C4H14N2O16Se6Zn2 (P-1): calculated and measured properties

Volume
- calculated, r2SCAN+rVV10: 10.46 Å³/atom
- lab: 10.74 Å³/atom (293 K, diffraction)